First-principles data

Zr6Co4GeSi5 (Cm) by DFT-PBE (remark: doubtful: it includes the strain energy of another functional's geometry) → formation energy -0.83 eV/atom
BaCaSn2O6 (P4/mmm, no. 123) by DFT (LDA) → volume 13.2 Å³/atom
face-centered cubic Ni by DFT-r2SCAN → volume 10.5 Å³/atom [expt.: volume = 10.94 Å³/atom (293 K, diffraction)]
In2GaSn3 (I-4m2, no. 119) by DFT-PBEsol (remark: doubtful: it includes the strain energy of another functional's geometry) → energy of mixing from GaSn and InSn in the I-4m2 structure 12.47 meV/atom
TiSi (Cmmm, no. 65), (100) surface, 5.4 Å film by rVV10 → density of states within about 0.2 eV of the Fermi level 0.977 states/eV per atom
Cu2WP2Cl2 (Fmm2, no. 42), 2D slab, 3 layers by r²SCAN+D3(BJ) → cleavage energy 0.44 J/m2
Cd2SbAuTe5 (P3m1), neutral Te-on-Au antisite, 36-atom cell by DFT-r2SCAN → density of states within about 0.4 eV of the Fermi level 0.395 states/eV per atom
AuBr (P42/ncm) by rev-vdW-DF2 → electron effective mass 0.62 m_e
AlB2P2As (P3m1), (11-20) surface, 5.0 Å film by DFT-r2SCAN → work function 5.41 eV
CaMg3H8 (Immm, no. 71) by AM05 → theoretical widest gap near the Fermi level 2.570 eV, theoretical gap between filled and empty levels 2.570 eV
greenockite (CdS), (10-10) surface, 3.6 Å film by PBE+D3(BJ) → electron affinity 3.59 eV [expt.: CdS (P63mc): electron affinity = 4.5 eV (n-type)]
PdNiInSb (Pmn21, no. 31), (100) surface, 5.5 Å film by DFT-r2SCAN → theoretical band gap 0.00 eV
Bi2Sb2S3Te3 (Cm, no. 8), (010) surface, 6.2 Å film by DFT-HSE06 (remark: doubtful: the cell's symmetry or starting geometry may have kept it from a lower structure) → ionization potential 5.15 eV
Bi2RuFeO6 (R3, no. 146), Pt_Ru defect, 1 in 4 by DFT-PBE (remark: not the ground state; doubtful) → substitution energy 1.18 eV
InCu2Sb (P-6m2, no. 187), (11-20) surface, 10.5 Å film by PET-OMat-S (machine-learned potential) → surface energy 0.77 J/m2
Ni7Ag (Fm-3m, no. 225) by SevenNet-l3i5 (machine-learned potential) → formation energy 0.16 eV/atom
YCuCoP2 (I-4m2, no. 119), (100) surface, 5.8 Å film by DFT (LDA) (remark: doubtful: it includes the strain energy of another functional's geometry) → surface energy 1.85 J/m2
In2GaSb3 (Imm2), (010) surface, 6.8 Å film by DFT (LDA) (remark: doubtful: it includes the strain energy of another functional's geometry) → surface energy 0.59 J/m2
PtPdGeSi (P21/m, no. 11), (010) surface, 7.2 Å film by SevenNet-0 (machine-learned potential) → surface energy 0.85 J/m2
Mg4SeTe3 (Cm, no. 8), (010) surface, 6.8 Å film by DFT (LDA) → theoretical smallest direct gap 2.609 eV
CdSe (Fm-3m), (110) surface, 4.0 Å film by DFT-PBEsol → surface energy 0.40 J/m2
TiGe2O6 (C2, no. 5), (001) surface, 17.6 Å film by MS2 (remark: doubtful: it includes the strain energy of another functional's geometry) → surface energy 0.41 J/m2
LaAlO3 (I4/mcm), neutral Al vacancy, 40-atom cell by DFT-PBE → net spin moment of the cell 2.995 μB, largest spin moment on one atom 0.198 μB
RhNiAs (P4/nmm, no. 129), neutral V_Ni defect, 24-atom cell by DFT-r2SCAN → density of states within about 0.4 eV of the Fermi level 0.230 states/eV per atom